Relaxed structures from a DFT study of interstitial K in LiNbO3 (R3c)

They can include metastable forms and reference structures, such as a clean host or a free molecule. Learned potentials proposed many of the starting structures, and made any amorphous part.

A periodic cell (KLi16Nb16O48, charge +1), relaxed in r2SCAN with forces of up to 0.14 eV/Å left:
81
Lattice="-5.1376 -8.8986 0 -10.2753 0 0 -5.1376 -2.9662 -9.2559" pbc="T T T"
Li -10.304 -2.997 -8.848
Nb -17.989 -10.434 -8.558
Nb -12.857 -10.448 -8.562
Nb -15.415 -5.973 -8.576
Nb -10.28 -5.966 -8.616
O -11.972 -6.188 -7.772
O -9.38 -10.635 -7.672
O -17.273 -8.897 -7.706
O -12.155 -8.914 -7.7
O -14.452 -7.37 -7.689
O -9.264 -7.317 -7.747
O -6.827 -6.136 -7.69
O -14.733 -4.459 -7.655
O -9.645 -4.441 -7.668
O -6.737 -2.914 -7.674
O -14.53 -10.625 -7.632
O -11.871 -2.901 -7.642
Li -10.245 -8.92 -7.131
Li -15.417 -8.97 -6.953
Li -12.824 -4.549 -6.986
Li -7.772 -4.475 -6.974
Nb -12.894 -7.474 -6.325
Nb -7.675 -7.441 -6.319
Nb -5.149 -3.05 -6.257
Nb -10.306 -3.006 -6.197
O -8.712 -8.841 -5.51
O -11.161 -7.578 -5.455
O -13.507 -5.921 -5.456
O -13.827 -8.836 -5.383
O -16.312 -7.625 -5.378
O -8.437 -5.957 -5.389
O -11.271 -4.428 -5.366
O -8.621 -3.232 -5.399
O -16.151 -10.386 -5.335
O -10.983 -10.416 -5.337
O -6.138 -4.367 -5.295
O -13.804 -3.204 -5.277
Li -15.377 -5.983 -4.651
Li -10.288 -5.977 -4.624
Li -7.742 -1.575 -4.625
Li -2.612 -1.514 -4.642
Nb -10.269 -8.833 -4.173
Nb -12.769 -4.574 -3.96
Nb -7.803 -4.581 -3.959
Nb -15.419 -8.936 -3.942
O -4.113 -5.058 -3.124
O -9.483 -4.741 -3.065
O -7.419 -2.973 -3.077
O -3.965 -1.042 -3.097
O -11.833 -9.199 -3.038
O -6.764 -9.067 -2.994
O -14.702 -7.494 -2.997
O -9.651 -7.389 -3.048
O -11.838 -5.932 -3.031
O -6.728 -5.84 -3.02
O -12.255 -2.984 -3.02
O -9.336 -1.389 -3.021
K -5.134 -3.009 -2.846
Li -12.837 -7.495 -2.333
Li -7.734 -7.449 -2.333
Li -10.296 -3.034 -2.345
Li -10.294 -8.959 -1.663
Nb -10.293 -5.972 -1.595
Nb -5.131 -6.049 -1.601
Nb -7.779 -1.523 -1.617
Nb -2.534 -1.484 -1.621
O -5.79 -4.49 -0.751
O -6.052 -1.615 -0.751
O -13.565 -8.876 -0.74
O -8.508 -8.889 -0.711
O -11.214 -7.451 -0.738
O -6.16 -7.401 -0.73
O -13.725 -6.185 -0.705
O -8.615 -6.162 -0.726
O -10.995 -4.441 -0.729
O -8.711 -2.908 -0.706
O -3.542 -2.829 -0.741
O -11.143 -1.687 -0.726
Li -7.679 -4.507 -0.054
Li -2.613 -4.476 -0.049
Li -10.281 -0.042 -0.005

A periodic cell (KLi16Nb16O48, atomic moments summing to 0.9 μB), relaxed in r2SCAN with forces of up to 0.13 eV/Å left:
81
Lattice="-5.1376 -8.8986 0 -10.2753 0 0 -5.1376 -2.9662 -9.2559" pbc="T T T"
Nb -17.918 -10.407 -8.609
Nb -12.812 -10.423 -8.582
Li -15.393 -8.892 -8.636
Nb -15.388 -5.897 -8.618
Nb -10.162 -5.892 -8.555
O -14.53 -10.455 -7.668
O -9.349 -10.52 -7.687
O -12.154 -8.879 -7.706
O -17.151 -8.841 -7.661
O -14.457 -7.342 -7.707
O -9.221 -7.288 -7.665
O -11.85 -6.104 -7.713
O -6.802 -6.076 -7.686
O -9.498 -4.337 -7.681
O -11.797 -2.852 -7.683
O -6.68 -2.869 -7.692
O -14.702 -4.402 -7.606
Li -10.251 -8.872 -7.01
Li -12.775 -4.469 -7.007
Li -7.646 -4.445 -6.963
Li -15.388 -8.875 -6.553
Nb -12.818 -7.41 -6.321
Nb -7.622 -7.398 -6.307
Nb -10.221 -2.935 -6.258
Nb -5.048 -2.94 -6.328
O -11.14 -7.614 -5.455
O -13.464 -5.84 -5.465
O -10.96 -10.316 -5.391
O -8.64 -8.764 -5.392
O -13.809 -8.735 -5.37
O -8.319 -5.865 -5.365
O -11.191 -4.324 -5.395
O -13.655 -3.096 -5.387
O -8.556 -3.108 -5.37
O -16.044 -10.299 -5.336
O -16.247 -7.565 -5.339
O -6.063 -4.254 -5.315
Li -10.223 -5.981 -4.826
Li -17.917 -10.34 -4.659
Li -12.838 -10.333 -4.674
Li -15.313 -5.895 -4.702
Nb -10.217 -8.964 -4.064
Nb -7.601 -4.454 -4.009
Nb -12.803 -4.389 -4.02
Nb -15.378 -8.864 -3.896
O -9.574 -7.362 -3.176
O -4.189 -4.644 -3.158
O -11.901 -9.021 -3.09
O -14.623 -7.331 -3.057
O -11.869 -5.844 -3.147
O -12.086 -2.916 -3.064
O -4.106 -1.385 -3.094
O -9.225 -1.325 -3.106
O -6.781 -9.025 -3.042
O -6.681 -5.771 -2.987
O -9.319 -4.589 -3.028
O -7.028 -2.927 -2.943
Li -5.081 -2.995 -2.357
Li -12.782 -7.411 -2.308
Li -7.711 -7.396 -2.347
Li -10.185 -2.912 -2.326
Nb -10.283 -5.953 -1.916
Nb -4.986 -5.949 -1.66
Nb -7.596 -1.363 -1.705
Nb -2.543 -1.476 -1.641
O -13.491 -8.722 -0.762
O -8.779 -6.436 -0.792
O -5.388 -4.314 -0.824
O -8.386 -8.903 -0.706
O -11.266 -7.225 -0.724
O -6.107 -7.201 -0.727
O -13.63 -6.074 -0.731
O -10.821 -4.446 -0.714
O -3.431 -2.826 -0.701
O -8.858 -2.453 -0.748
O -5.992 -1.657 -0.718
O -11.192 -1.601 -0.704
K -7.668 -4.428 -0.582
Li -15.348 -8.871 -0.044
Li -10.259 -8.86 -0.042
Li -12.754 -4.438 -0.027

A periodic cell (KLi38Nb38O114, charge +1), relaxed in r2SCAN:
191
Lattice="7.7065 10.3818 4.6279 12.8441 -1.4831 -4.6279 -5.1376 11.8649 -4.6279" pbc="T T T"
Li 7.711 10.373 -9.25
O 8.385 8.938 -7.671
O 6.108 10.474 -7.685
O 8.557 11.655 -7.708
Li 5.11 8.89 -6.928
Li 10.247 8.875 -6.938
Li 7.708 13.339 -6.937
Nb 10.234 5.929 -6.252
Nb 2.56 10.368 -6.159
Nb 7.676 10.374 -6.245
Nb 10.286 14.79 -6.221
O 12.125 2.994 -5.388
O 9.255 4.556 -5.375
O 11.922 5.713 -5.429
O 6.811 5.762 -5.355
O 4.451 7.478 -5.354
O 9.592 7.481 -5.356
O 6.708 8.998 -5.36
O -0.882 10.191 -5.353
O 9.37 10.22 -5.387
O 7.004 11.91 -5.363
O 12.157 11.913 -5.351
O 9.265 13.421 -5.371
O 4.124 13.454 -5.366
O 6.809 14.648 -5.37
O 9.615 16.342 -5.352
O 1.576 8.988 -5.327
O 11.864 9.02 -5.336
O 4.249 10.201 -5.33
O 1.861 11.911 -5.329
O 11.954 14.644 -5.332
O 11.881 17.969 -5.337
Li 10.224 2.943 -4.625
Li 2.574 7.4 -4.623
Li 7.706 7.403 -4.624
Li 12.802 7.371 -4.634
Li -0.009 11.859 -4.63
Li 5.126 11.865 -4.631
Li 10.27 11.864 -4.62
Li 7.719 16.303 -4.623
Li 12.842 16.325 -4.628
Nb 12.727 4.374 -3.973
Nb 10.26 -0.007 -3.911
Nb 7.709 4.442 -3.914
Nb -0.016 8.887 -3.905
Nb 5.156 8.884 -3.907
Nb 10.242 8.941 -3.937
Nb -2.606 13.312 -3.943
Nb 7.727 13.344 -3.938
Nb 2.564 13.362 -3.908
Nb 12.842 13.361 -3.903
Nb 10.279 17.795 -3.941
Nb 15.404 17.791 -3.924
O 5.839 1.531 -3.068
O 3.559 3.069 -3.062
O 11.058 4.201 -3.087
O 6.024 4.255 -3.074
O 8.397 5.993 -3.052
O 13.113 6.017 -3.1
O 5.849 10.432 -3.06
O 10.954 10.484 -3.08
O 16.033 10.496 -3.068
O -1.58 11.926 -3.064
O 3.575 11.989 -3.079
O 0.872 13.179 -3.06
O 6.024 13.176 -3.064
O 8.392 14.883 -3.056
O 1.098 16.379 -3.08
O 16.391 16.415 -3.057
O 11.269 16.453 -3.052
O 8.601 17.611 -3.063
O 13.732 17.619 -3.05
O 8.601 -0.194 -2.999
O 10.955 1.511 -3.031
O 8.664 3.061 -3.037
O 13.833 3.151 -3.021
O 3.252 5.981 -3.038
O 0.979 7.517 -3.032
O 6.12 7.513 -3.024
O 11.191 7.642 -2.971
O -1.699 8.718 -3.05
O 3.465 8.708 -3.04
O 8.56 8.74 -3.05
O 13.876 8.672 -3.019
O 0.693 10.416 -3.033
O 8.691 11.99 -3.038
O 13.807 11.988 -3.023
O 11.153 13.192 -3.045
O 16.309 13.173 -3.041
O -1.919 14.738 -2.957
O 3.286 14.876 -3.029
O 13.531 14.894 -3.034
O 6.131 16.426 -3.037
O 3.471 17.636 -3.027
O 10.929 19.33 -3.008
K 15.424 5.93 -2.866
Li 2.602 10.398 -2.468
Li 7.71 1.465 -2.299
Li -0.035 5.928 -2.329
Li 5.148 5.885 -2.341
Li 10.272 5.919 -2.324
Li 7.713 10.397 -2.303
Li 12.839 10.369 -2.344
Li 0.008 14.839 -2.315
Li 5.152 14.841 -2.304
Li 10.276 14.848 -2.305
Li 15.404 14.831 -2.299
Li 7.721 19.269 -2.306
Li 15.417 8.903 -1.66
Nb -0.078 11.879 -1.655
Nb 5.187 11.907 -1.656
Nb 0.001 2.918 -1.629
Nb 5.154 2.924 -1.635
Nb 10.26 2.953 -1.595
Nb 2.574 7.375 -1.64
Nb 7.736 7.436 -1.622
Nb 12.798 7.419 -1.6
Nb 18.019 7.445 -1.602
Nb 10.301 11.874 -1.614
Nb 15.411 11.885 -1.613
Nb 2.581 16.31 -1.593
Nb 7.713 16.313 -1.609
Nb 12.847 16.32 -1.598
Nb 5.148 20.727 -1.607
O 4.15 10.499 -0.855
O 1.872 0.029 -0.76
O 4.493 4.501 -0.81
O 6.748 6.031 -0.752
O 12.136 8.991 -0.753
O 9.315 10.499 -0.751
O 1.683 11.766 -0.81
O 4.129 1.595 -0.742
O 1.666 2.784 -0.708
O 6.822 2.775 -0.74
O 9.601 4.505 -0.716
O 1.577 6.082 -0.664
O 11.866 6.052 -0.694
O 4.203 7.219 -0.664
O 9.389 7.233 -0.731
O 14.518 7.34 -0.729
O 1.889 8.921 -0.698
O 7.028 8.946 -0.706
O 17.197 8.953 -0.709
O 14.49 10.42 -0.746
O 19.543 10.487 -0.737
O 6.83 11.677 -0.739
O 11.98 11.695 -0.744
O 17.08 11.681 -0.725
O 4.46 13.397 -0.735
O 9.591 13.408 -0.731
O 14.711 13.408 -0.738
O 6.723 14.943 -0.736
O 1.577 14.962 -0.709
O 11.845 14.958 -0.736
O 4.264 16.126 -0.736
O 9.388 16.132 -0.734
O 7.026 17.847 -0.731
O 1.878 17.859 -0.746
O 4.155 19.379 -0.728
O 1.714 20.604 -0.741
Li 2.607 4.438 -0.015
Li 7.752 4.422 0.003
Li 5.133 8.922 -0.003
Li 10.282 8.893 0.007
Li 7.71 13.347 0.002
Li 2.569 13.409 0.013
Li 12.844 13.362 -0.001
Li 5.142 17.783 0.005
Li 15.406 8.904 0.418
Nb 2.571 10.498 0.455
Nb 5.244 5.855 0.645
Nb 10.278 5.923 0.725
Nb 7.759 10.376 0.699
Nb 12.842 10.368 0.694
Nb 5.146 14.826 0.7
Nb 10.266 14.807 0.701
O 3.634 5.357 1.518
O 3.757 9.406 1.548
O 5.724 7.448 1.601
O 10.984 7.47 1.58
O 8.738 8.995 1.555
O 13.837 9.028 1.616
O 11.191 10.199 1.584
O 8.436 11.942 1.574
O 6.139 13.451 1.567
O 8.602 14.661 1.597
O 5.81 16.37 1.562
O 6.154 10.249 1.658
Li 7.699 7.416 2.318
Li 10.297 11.848 2.323
Li 5.117 11.878 2.28

A periodic cell (KLi38Nb38O114, atomic moments summing to 0.9 μB), relaxed in r2SCAN with forces of up to 0.10 eV/Å left:
191
Lattice="7.7065 10.3818 4.6279 12.8441 -1.4831 -4.6279 -5.1376 11.8649 -4.6279" pbc="T T T"
O 8.417 8.936 -7.69
O 6.138 10.486 -7.69
O 8.601 11.694 -7.655
Li 5.146 8.892 -6.94
Li 10.302 8.895 -6.94
Li 7.68 13.343 -6.925
Nb 7.708 10.341 -6.251
Nb 10.372 14.769 -6.301
Nb 10.267 5.949 -6.225
Nb 2.555 10.37 -6.238
O 6.817 5.766 -5.363
O 4.437 7.473 -5.36
O 9.571 7.486 -5.366
O 1.582 8.999 -5.368
O 6.702 8.983 -5.374
O 11.843 9.023 -5.391
O 4.239 10.21 -5.362
O 9.404 10.204 -5.387
O 1.863 11.903 -5.352
O 12.054 14.587 -5.396
O 10.014 16.414 -5.423
O 12.178 3.03 -5.344
O 9.29 4.571 -5.347
O 11.94 5.767 -5.326
O -0.894 10.208 -5.349
O 7.029 11.788 -5.279
O 12.16 11.903 -5.345
O 4.057 13.481 -5.331
O 9.265 13.541 -5.322
O 6.567 14.265 -5.344
O 11.961 17.995 -5.276
K 7.704 16.291 -5.205
Li 10.272 2.937 -4.791
Li 12.817 7.452 -4.665
Li 5.11 11.88 -4.662
Li 2.56 7.399 -4.615
Li 7.701 7.431 -4.631
Li -0.002 11.87 -4.609
Li 10.272 11.876 -4.607
Li 12.853 16.297 -4.623
Nb 10.247 -0.06 -3.967
Nb 7.659 4.496 -3.958
Nb 12.898 4.471 -3.966
Nb 10.267 8.938 -3.951
Li 5.117 14.786 -3.994
Nb 0 8.887 -3.927
Nb 5.133 8.916 -3.93
Nb -2.572 13.315 -3.932
Nb 2.587 13.322 -3.935
Nb 7.686 13.317 -3.931
Nb 12.843 13.351 -3.919
Nb 10.31 17.808 -3.915
Nb 15.418 17.78 -3.923
O 10.963 1.525 -3.145
O 8.613 3.031 -3.116
O 5.999 4.277 -3.056
O 3.244 5.995 -3.052
O 6.113 7.533 -3.069
O 11.289 7.577 -3.115
O 8.596 8.712 -3.05
O 13.735 8.778 -3.065
O 10.957 10.46 -3.056
O -1.574 11.974 -3.057
O 13.848 11.978 -3.05
O 0.881 13.157 -3.051
O -1.841 14.871 -3.068
O 1.029 16.416 -3.062
O 10.985 19.366 -3.056
O 8.599 -0.174 -3.04
O 5.813 1.558 -3.05
O 3.536 3.085 -3.043
O 13.84 3.118 -2.954
O 11.241 4.282 -2.953
O 8.404 5.975 -3.027
O 13.517 5.997 -2.985
O 0.992 7.528 -3.04
O -1.672 8.709 -3.046
O 3.457 8.729 -3.048
O 0.688 10.421 -3.05
O 5.816 10.446 -3.037
O 16.098 10.445 -3.049
O 8.691 11.943 -3.039
O 3.547 11.965 -3.019
O 5.971 13.241 -2.972
O 11.166 13.178 -3.049
O 16.299 13.195 -3.011
O 8.354 14.845 -3.018
O 3.35 14.866 -3.034
O 13.53 14.887 -3.041
O 6.037 16.38 -3.038
O 11.278 16.431 -3.017
O 16.411 16.42 -3.043
O 3.431 17.631 -3.05
O 8.632 17.608 -3.046
O 13.75 17.615 -3.036
Li 7.66 1.45 -2.289
Li 0.01 5.937 -2.324
Li 5.122 5.923 -2.313
Li 15.447 5.896 -2.339
Li 10.307 5.998 -2.333
Li 2.561 10.38 -2.302
Li 7.705 10.378 -2.307
Li 12.827 10.429 -2.311
Li 0.051 14.806 -2.317
Li 10.254 14.822 -2.307
Li 15.398 14.839 -2.309
Li 7.716 19.267 -2.312
Nb 10.18 2.932 -1.881
Li 5.135 14.825 -1.897
Nb 12.854 7.539 -1.67
Nb 0.021 2.955 -1.594
Nb 5.138 2.964 -1.608
Nb 2.591 7.431 -1.613
Nb 7.674 7.44 -1.628
Nb 18.032 7.416 -1.628
Nb 0.022 11.873 -1.615
Nb 5.145 11.881 -1.598
Nb 10.258 11.875 -1.612
Nb 15.39 11.869 -1.601
Nb 2.575 16.296 -1.605
Nb 7.703 16.303 -1.633
Nb 12.819 16.317 -1.608
Nb 5.141 20.751 -1.602
O 4.457 4.521 -0.754
O 6.703 6.035 -0.768
O 11.632 6.395 -0.783
O 17.3 8.978 -0.763
O 12.166 9.076 -0.772
O 17.087 11.675 -0.758
O 7.023 17.853 -0.758
O 1.881 0.062 -0.729
O 4.135 1.597 -0.744
O 1.689 2.806 -0.713
O 6.787 2.804 -0.7
O 9.684 4.416 -0.685
O 1.612 6.05 -0.714
O 14.469 7.206 -0.706
O 4.268 7.254 -0.741
O 9.272 7.258 -0.659
O 1.879 8.95 -0.721
O 7.003 8.98 -0.742
O 4.146 10.499 -0.717
O 9.288 10.496 -0.726
O 14.434 10.506 -0.709
O 19.58 10.488 -0.739
O 1.69 11.679 -0.737
O 6.816 11.7 -0.726
O 11.938 11.721 -0.723
O 4.458 13.398 -0.667
O 9.576 13.416 -0.736
O 14.706 13.417 -0.75
O 1.616 14.92 -0.731
O 6.703 14.974 -0.691
O 11.85 14.952 -0.722
O 4.244 16.131 -0.692
O 9.364 16.131 -0.737
O 1.894 17.835 -0.728
O 4.16 19.385 -0.73
O 1.722 20.592 -0.745
Li 2.624 4.456 -0.019
Li 7.725 4.452 -0.026
Li 5.15 8.903 0.004
Li 10.289 8.896 -0.015
Li 15.401 8.889 0.005
Li 2.571 13.334 0.028
Li 12.834 13.346 0.02
Li 7.7 13.362 0.014
Li 5.149 17.793 0.014
Li 2.579 22.237 0
Nb 5.184 5.922 0.676
Nb 10.241 5.955 0.713
Nb 2.607 10.383 0.7
Nb 7.727 10.389 0.701
Nb 12.829 10.393 0.705
Nb 10.264 14.828 0.711
Nb 5.139 14.837 0.78
O 3.496 5.723 1.505
O 5.835 7.479 1.577
O 10.961 7.465 1.616
O 3.561 9.011 1.601
O 8.699 9.026 1.595
O 13.828 9.024 1.582
O 6.043 10.222 1.565
O 11.165 10.2 1.592
O 8.403 11.935 1.585
O 6.128 13.465 1.619
O 8.588 14.66 1.589
O 5.845 16.375 1.621
Li 7.72 7.417 2.318
Li 5.133 11.867 2.313
Li 10.287 11.857 2.319

A periodic cell (KLi16Nb16O48, charge +1), relaxed in HSE06 with forces of up to 0.17 eV/Å left:
81
Lattice="-5.1376 -8.8986 0 -10.2753 0 0 -5.1376 -2.9662 -9.2559" pbc="T T T"
Li -10.301 -2.999 -8.863
Nb -17.992 -10.433 -8.555
Nb -12.857 -10.446 -8.557
Nb -15.415 -5.975 -8.566
Nb -10.279 -5.97 -8.599
O -11.926 -6.227 -7.757
O -9.339 -10.666 -7.67
O -17.327 -8.918 -7.693
O -12.207 -8.931 -7.692
O -14.437 -7.313 -7.678
O -9.254 -7.267 -7.735
O -6.785 -6.18 -7.679
O -9.692 -4.462 -7.664
O -6.729 -2.859 -7.671
O -14.491 -10.658 -7.632
O -14.786 -4.478 -7.649
O -11.863 -2.852 -7.641
Li -10.244 -8.918 -7.152
Li -15.418 -8.968 -6.978
Li -12.824 -4.552 -7.012
Li -7.772 -4.475 -7.001
Nb -12.89 -7.476 -6.311
Nb -7.677 -7.438 -6.303
Nb -10.311 -3.008 -6.2
Nb -5.15 -3.045 -6.249
O -8.726 -8.784 -5.492
O -13.838 -8.78 -5.375
O -16.358 -7.661 -5.365
O -11.197 -7.626 -5.431
O -8.381 -5.969 -5.378
O -13.457 -5.943 -5.448
O -11.29 -4.37 -5.352
O -8.67 -3.266 -5.391
O -16.094 -10.406 -5.328
O -10.927 -10.422 -5.339
O -6.154 -4.312 -5.304
O -13.841 -3.241 -5.288
Li -15.382 -5.974 -4.675
Li -10.289 -5.973 -4.652
Li -7.735 -1.574 -4.654
Li -2.61 -1.519 -4.666
Nb -10.264 -8.844 -4.157
Nb -12.779 -4.572 -3.95
Nb -7.802 -4.567 -3.951
Nb -15.419 -8.939 -3.927
O -9.701 -7.412 -3.05
O -4.092 -5.059 -3.12
O -9.436 -4.783 -3.06
O -7.437 -2.985 -3.075
O -3.974 -1.028 -3.092
O -11.792 -9.224 -3.038
O -6.731 -9.122 -2.991
O -14.762 -7.499 -2.996
O -11.826 -5.868 -3.028
O -6.724 -5.779 -3.019
O -12.304 -3.009 -3.015
O -9.311 -1.339 -3.014
K -5.137 -3.012 -2.857
Li -12.842 -7.483 -2.363
Li -7.73 -7.455 -2.364
Li -10.287 -3.036 -2.367
Li -10.292 -8.963 -1.682
Nb -10.286 -5.976 -1.596
Nb -5.133 -6.04 -1.599
Nb -7.773 -1.522 -1.611
Nb -2.54 -1.495 -1.613
O -13.516 -8.897 -0.741
O -8.456 -8.909 -0.711
O -11.225 -7.402 -0.739
O -6.166 -7.343 -0.731
O -13.772 -6.218 -0.698
O -8.651 -6.195 -0.725
O -10.941 -4.465 -0.723
O -5.74 -4.508 -0.74
O -8.719 -2.849 -0.697
O -3.556 -2.783 -0.731
O -11.192 -1.723 -0.718
O -6.089 -1.654 -0.743
Li -12.884 -4.48 -0.07
Li -7.677 -4.505 -0.074
Li -10.282 -0.039 -0.036

A periodic cell (KLi16Nb16O48, net moment 1 μB), relaxed in HSE06 with forces of up to 0.12 eV/Å left:
81
Lattice="-5.1376 -8.8986 0 -10.2753 0 0 -5.1376 -2.9662 -9.2559" pbc="T T T"
Li -15.395 -8.89 -8.659
Nb -17.91 -10.406 -8.61
Nb -12.809 -10.412 -8.575
Nb -15.383 -5.9 -8.612
Nb -10.17 -5.894 -8.555
O -9.299 -10.563 -7.677
O -14.487 -10.493 -7.667
O -17.2 -8.856 -7.66
O -12.198 -8.894 -7.695
O -14.439 -7.288 -7.697
O -9.214 -7.232 -7.659
O -11.809 -6.14 -7.701
O -6.76 -6.116 -7.686
O -9.55 -4.363 -7.68
O -11.788 -2.802 -7.681
O -6.675 -2.811 -7.687
O -14.762 -4.423 -7.592
Li -10.241 -8.875 -7.031
Li -12.779 -4.471 -7.029
Li -7.644 -4.447 -6.997
Li -15.386 -8.876 -6.571
Nb -12.813 -7.409 -6.306
Nb -7.625 -7.394 -6.302
Nb -10.223 -2.937 -6.256
Nb -5.046 -2.944 -6.319
O -13.412 -5.861 -5.453
O -10.894 -10.33 -5.38
O -13.818 -8.685 -5.367
O -8.651 -8.702 -5.38
O -11.18 -7.645 -5.441
O -8.269 -5.881 -5.364
O -11.204 -4.271 -5.389
O -13.701 -3.138 -5.373
O -8.6 -3.14 -5.365
O -16 -10.32 -5.338
O -16.288 -7.597 -5.337
O -6.081 -4.194 -5.303
Li -10.22 -5.981 -4.851
Li -17.92 -10.337 -4.686
Li -12.832 -10.333 -4.703
Li -15.311 -5.89 -4.729
Nb -10.218 -8.963 -4.049
Nb -7.6 -4.451 -4.004
Nb -12.798 -4.392 -4.007
Nb -15.379 -8.859 -3.9
O -9.633 -7.378 -3.155
O -11.863 -9.072 -3.076
O -11.846 -5.791 -3.123
O -4.145 -4.677 -3.15
O -12.137 -2.936 -3.059
O -9.221 -1.269 -3.099
O -4.096 -1.327 -3.083
O -6.736 -9.062 -3.037
O -14.682 -7.347 -3.043
O -6.668 -5.717 -2.997
O -9.287 -4.646 -3.024
O -7.091 -2.938 -2.943
Li -7.705 -7.393 -2.374
Li -5.093 -2.994 -2.384
Li -10.179 -2.919 -2.355
Li -12.781 -7.416 -2.335
Nb -10.271 -5.95 -1.901
Nb -4.993 -5.94 -1.652
Nb -7.608 -1.376 -1.698
Nb -2.538 -1.471 -1.628
O -13.426 -8.741 -0.753
O -8.799 -6.436 -0.786
O -5.377 -4.331 -0.822
O -8.325 -8.905 -0.704
O -11.279 -7.17 -0.718
O -6.112 -7.146 -0.722
O -13.681 -6.115 -0.726
O -10.774 -4.462 -0.712
O -3.457 -2.772 -0.702
O -8.86 -2.434 -0.736
O -6.045 -1.69 -0.715
O -11.222 -1.647 -0.7
K -7.67 -4.425 -0.589
Li -15.336 -8.877 -0.072
Li -10.252 -8.857 -0.076
Li -12.763 -4.438 -0.06

A periodic cell (KLi16Nb16O48, net moment 1 μB), relaxed in HSE06 with forces of up to 0.20 eV/Å left:
81
Lattice="-5.1376 -8.8986 0 -10.2753 0 0 -5.1376 -2.9662 -9.2559" pbc="T T T"
Li -10.301 -3.01 -8.871
Nb -17.997 -10.437 -8.557
Nb -12.859 -10.447 -8.555
Nb -15.398 -5.951 -8.615
Nb -10.281 -5.96 -8.608
O -11.923 -6.229 -7.752
O -9.341 -10.65 -7.658
O -17.311 -8.921 -7.705
O -12.209 -8.929 -7.696
O -14.442 -7.297 -7.707
O -9.252 -7.265 -7.74
O -6.776 -6.179 -7.702
O -14.787 -4.46 -7.651
O -9.688 -4.458 -7.658
O -6.731 -2.854 -7.662
O -14.497 -10.654 -7.629
O -11.868 -2.853 -7.637
Li -10.246 -8.897 -7.15
Li -15.407 -8.944 -6.983
Li -12.831 -4.558 -7.018
Li -7.766 -4.488 -7.012
Nb -12.892 -7.465 -6.311
Nb -7.656 -7.433 -6.332
Nb -10.312 -3.003 -6.199
Nb -5.144 -3.049 -6.25
O -8.697 -8.776 -5.527
O -13.48 -5.916 -5.459
O -13.847 -8.788 -5.388
O -16.333 -7.652 -5.368
O -11.26 -7.596 -5.412
O -8.378 -5.97 -5.39
O -11.289 -4.372 -5.357
O -8.672 -3.263 -5.39
O -16.103 -10.409 -5.326
O -10.932 -10.425 -5.334
O -6.152 -4.311 -5.305
O -13.84 -3.226 -5.279
Li -15.379 -5.971 -4.683
Li -10.29 -5.989 -4.655
Li -7.732 -1.556 -4.635
Li -2.61 -1.504 -4.636
Nb -10.219 -8.847 -4.199
Nb -12.776 -4.58 -3.951
Nb -7.809 -4.579 -3.956
Nb -15.419 -8.927 -3.935
O -4.094 -5.05 -3.114
O -9.445 -4.802 -3.072
O -7.457 -3.009 -3.071
O -11.849 -9.285 -2.975
O -6.717 -9.1 -2.992
O -14.746 -7.493 -2.992
O -9.683 -7.438 -3.032
O -11.828 -5.89 -3.038
O -6.723 -5.787 -3.023
O -12.276 -3.036 -3.016
O -9.326 -1.343 -3.023
O -3.925 -1.088 -3.012
K -5.164 -3.016 -2.855
Li -12.819 -7.519 -2.389
Li -7.733 -7.459 -2.358
Li -10.273 -3.026 -2.349
Li -10.287 -9 -1.71
Nb -7.754 -1.462 -1.651
Nb -10.286 -5.996 -1.602
Nb -5.13 -6.041 -1.598
Nb -2.582 -1.497 -1.634
O -13.532 -8.882 -0.715
O -8.45 -8.905 -0.682
O -11.228 -7.414 -0.74
O -6.162 -7.342 -0.726
O -13.775 -6.207 -0.687
O -8.65 -6.196 -0.726
O -10.942 -4.485 -0.736
O -5.751 -4.514 -0.74
O -8.725 -2.839 -0.716
O -3.557 -2.807 -0.72
O -11.189 -1.725 -0.733
O -6.092 -1.663 -0.701
Li -12.871 -4.471 -0.061
Li -7.7 -4.481 -0.074
Li -10.294 -0.054 -0.043
